An isolated sheet of NbS2 (niobium(IV) sulfide) (both in-plane lattice constants changed by +1.5%) was studied in DFT (PBE), where its work function φ equals 6.27 eV.
ordered Ba0.5Ca0.5TiO3 (space group Imm2) was studied in rigid-ion Morse (force field) (remark: doubtful), where its compression modulus equals 168 GPa.
Within r2SCAN meta-GGA, NaRb2SbCl6 (space group Fm-3m) (using the Rb2CuSbCl6 cell parameters) is found to have an orientationally averaged effective hole mass (harmonic average) of 1.968 m0.
ordered CdTe0.75Se0.25 (space group P-43m) (under biaxial strain of +1% in the (111) plane) was studied in SevenNet-l3i5 (machine-learned potential), where its average volume per atom equals 35.2 Å³ per atom.
Within MACE-MPA-0 (machine-learned potential), TiSi2TaC4 (space group P3m1) (+3% uniaxial strain along [0001], other dimensions held) is found to have an E_strain of 11.28 meV/atom and a uniaxial stress (tension positive) of 9.650 GPa.
ordered In0.75Al0.25N (space group P3m1) was studied in DFT (PBE), where its elastic Debye temperature θD equals 419.0 K.
MnBr2 (manganous bromide) (space group C2/m) (under biaxial strain of +0.8% in the (001) plane) was studied in r²SCAN+rVV10, where its average volume per atom equals 26.8 Å³ per atom.
Within DFT (PBE), GaIn2AsSb2 (space group P3m1) ([1-100] axis strained uniaxially by +1%) is found to have a cell length a of 4.521 Å, a c lattice constant of 10.99 Å, a crystal density of 5.311 g/cm³, an average nearest-neighbor distance ⟨dNN⟩ of 2.696 Å, a min. Sb–1NN distance of 2.686 Å and a largest Sb–ligand distance in the first coordination shell of 2.881 Å.
Ag2Li (space group P2/m) (+1.5% [010] uniaxial strain, lateral dimensions fixed) was studied in DFT-LDA, where its lowest zone-center optical phonon frequency (negative if imaginary) equals 50.65 cm^-1.
WNbO5 (space group Amm2) (under biaxial strain of -1.2% in the (001) plane) was studied in SevenNet-0 (machine-learned potential), where its E_strain equals 5.326 meV/atom and its ⟨σ∥⟩ (tension positive) equals -5.038 GPa.
Within DFT (PBEsol), YAlO3 (yttrium monoaluminate) (space group I4/mcm) (pressure: 2 GPa) is found to have an enthalpy with the R-3c phase taken as zero of 18.84 meV/atom.
In the lab, GaP (F-43m) shows a bulk modulus of 88.7 GPa. Within MACE-MPA-0 (machine-learned potential), zinc-blende gallium monophosphide is found to have a compression modulus of 80 GPa.
Within PET-MAD-S 1.6 (machine-learned potential), tetragonal tungstia (space group P4/nmm) (under biaxial strain of +0.8% in the (001) plane) is found to have an E_strain of 2.172 meV/atom and a ⟨σ∥⟩ (tension positive) of 3.114 GPa.
Within MEAM (force field), NiPd (space group R-3m) is found to have an E − E(C2/m) of 37.61 meV/atom.
When PtS (tetragonal, B17, P42/mmc) is measured, the band gap is 0.64 eV (polycrystal, thermal gap, p-type). Within DFT-LDA, PtS (platinous sulfide) (space group P42/mmc) (under biaxial strain of +1% in the (001) plane) is found to have a calculated lowest direct band-gap energy E_dir of 0.441 eV.
SnRb2As2 (space group Ibam) (using the Cs2SnAs2 cell parameters) was studied in DFT (PBEsol), where its calculated lowest direct band-gap energy E_dir equals 0.779 eV.
Lu2Y2La2O9 (space group P3m1) ([0001] axis strained uniaxially by -2.4%) was studied in r2SCAN meta-GGA, where its E_strain equals 2.900 meV/atom and its uniaxial stress (tension positive) equals -2.695 GPa.
ordered Sn0.125Ge0.875 (space group Amm2) (+2% [100] uniaxial strain, lateral dimensions fixed) was studied in DFT (PBEsol), where its average nearest-neighbor distance ⟨dNN⟩ equals 2.496 Å, its min. Sn–1NN distance equals 2.594 Å and its largest Sn–ligand distance in the first coordination shell equals 2.609 Å.
LiInO2 (lithium indate) (space group I41/amd) was studied in DFT (PBEsol), where its me* equals 0.29 m0.
PtPdSi (space group F-43m) was studied in DFT (PBE), where its lowest zone-center optical phonon frequency (negative if imaginary) equals 170.9 cm^-1.
An isolated sheet of Sc2Sb4Te9 was studied in HSEsol, where its VBM depth below vacuum equals 5.25 eV.
ordered Hf0.5Zr0.5O2 (space group P-4m2) (under biaxial strain of +1.5% in the (001) plane) was studied in GW (G0W0@PBE), where its calculated lowest direct band-gap energy E_dir equals 5.687 eV.
SnHfPb2O6 (space group Fm-3m) was studied in SevenNet-l3i5 (machine-learned potential), where its E_form equals -1.97 eV atom⁻¹.
Within r2SCAN meta-GGA, Al2ScLaO6 (space group I-42m) is found to have a me* of 1.31 m0.
ordered In0.875Ga0.125P0.5As0.5 (space group Pmm2) was studied in DFT (PBE), where its E_form equals -0.24 eV atom⁻¹.
Within DFT (PBEsol), Al2NiCo (space group P2/m) (under biaxial strain of +0.75% in the (010) plane) is found to have a magnetic moment of 0.18 Bohr magnetons per atom.
Within PBE+D3(BJ), ordered GaSe0.75S0.25 (space group P3m1) is found to have a cell length a of 3.729 Å, a c lattice constant of 15.72 Å, a crystal density of 4.805 g/cm³, an average nearest-neighbor distance ⟨dNN⟩ of 2.436 Å, a min. Ga–1NN distance of 2.384 Å and a largest Ga–ligand distance in the first coordination shell of 2.465 Å.
Within optB88-vdW, PbScAsI2 (space group P-6m2) (remark: without LO-TO splitting) is found to have a maximum zone-center phonon frequency (no LO-TO splitting) of 289 cm^-1.
Within r2SCAN meta-GGA, TaNSe (space group P21/c) (+1.6% uniaxial strain along [010]) is found to have a density of states N(E) averaged over approximately EF ± 0.4 eV of 0.109 states/eV per atom.
Within DFT (PBEsol), PtSi5C5Sn (space group P3m1) ([1-100] axis strained uniaxially by +2.4%) is found to have an average volume per atom of 12.5 Å³ per atom.
AlCuPt2 (space group P4/mmm) (under biaxial strain of +1% in the (100) plane) was studied in PET-MAD-S 1.6 (machine-learned potential), where its E_strain equals 2.295 meV/atom and its ⟨σ∥⟩ (tension positive) equals 2.600 GPa.
Within PET-MAD-S 1.6 (machine-learned potential), Nb5HfN6 (space group P-6m2) is found to have a compression modulus of 248 GPa.